{"compound": "RhCo", "space_group": "P-6m2", "system": "(11-20) surface, 7.9 Å film", "method": "LDA (VWN)", "remark": "doubtful: it includes the strain energy of another functional's geometry", "surface energy σ [J m-2]": 2.99}
{"compound": "α-tin monoselenide", "space_group": "Pnma, no. 62", "method": "HSE06@PBE", "theoretical lowest direct bandgap [eV]": 1.116, "observed": "smallest direct gap = 1.05 eV (orthorhombic layered Pmcn, 300 K, polarised white-light reflection/transmission)"}
{"compound": "Cu", "space_group": "Fm-3m", "system": "(001) surface, 14.3 Å film", "method": "PBEsol", "surface energy σ [J m-2]": 1.84, "observed": "Cu (Fm-3m): mean surface energy = 1.65 J/m² (solid-vapor)"}
{"compound": "ZnSnP2", "space_group": "Fdd2", "method": "rSCAN", "theoretical band-gap energy [eV]": 1.25, "observed": "ZnSnP2 (I-42d): band gap = 1.66 eV"}
{"compound": "CoPtSi₂", "space_group": "P2₁, no. 4", "method": "PBE", "DOS near EF (about ±0.2 eV) [states/eV per atom]": 0.394}
{"compound": "Mg₂Be₄PN₃", "space_group": "Cm, no. 8", "method": "PBE", "remark": "doubtful: it includes the strain energy of another functional's geometry", "E_form [eV/atom]": -0.78}
{"compound": "chalcopyrite lithium aluminum telluride", "method": "MACE-MPA-0 (machine-learned potential)", "E_form [eV/atom]": -0.75}
{"compound": "KFeSe₂", "space_group": "C2/c, no. 15", "system": "neutral vacant Fe site, 32-atom host supercell", "method": "PBEsol", "net spin magnetization integrated over the cell [μ_B]": 2, "highest spin moment of any atom [μ_B]": 2.692}
{"compound": "LaScSi2O7", "space_group": "C2", "system": "N substituting for O (site 3 of 4), 14.3% N", "method": "PBEsol", "net spin magnetization integrated over the cell [μ_B]": 1, "highest spin moment of any atom [μ_B]": 0.692}
{"compound": "zinc-blende GaN", "space_group": "F-43m", "method": "LDA", "theoretical band-gap energy [eV]": 1.72, "observed": "band gap = 3.28 eV (zincblende, 0 K)"}
{"compound": "CaMgZn₄As₄", "space_group": "P-1, no. 2", "system": "neutral interstitial Cu, 30-atom host supercell", "method": "PBEsol", "theoretical E_LUMO − E_HOMO [eV]": 0.000}
{"compound": "TiIn₃O₆", "space_group": "R3, no. 146", "method": "PBE", "remark": "doubtful", "DOS near EF (about ±0.4 eV) [states/eV per atom]": 0.285, "spin polarization P close to the Fermi level [%]": 35.73}
{"compound": "Al₂NP (11-20)", "space_group": "R3m, no. 160", "system": "10.3 Å slab", "method": "PBE", "ionization potential [eV]": 4.88}
{"compound": "ordered Mg₀.₂₅Zn₀.₇₅O (11-20)", "space_group": "P3m1, no. 156", "system": "6.5 Å slab", "method": "PBEsol", "theoretical band-gap energy [eV]": 1.77, "observed": "Mg0.25Zn0.75O (alloy, wurtzite, P63mc): band gap = 3.8 eV (film, 300 K, optical absorption)"}
{"compound": "Ni3Fe4Pd2Co3", "space_group": "P321", "method": "WC", "net magnetization [μ_B/atom]": 1.55}
{"compound": "CaPd2As2", "space_group": "I4/mmm", "system": "(100) surface, 6.4 Å film", "method": "LDA", "DOS near EF (about ±0.2 eV) [states/eV per atom]": 0.402}